r²SCAN predicts that tetragonal InTe has a ΔEf of -0.4 eV atom⁻¹. In the lab, it shows a formation enthalpy of -71.2 kJ/mol (298.15 K, direct synthesis in a calorimetric bomb).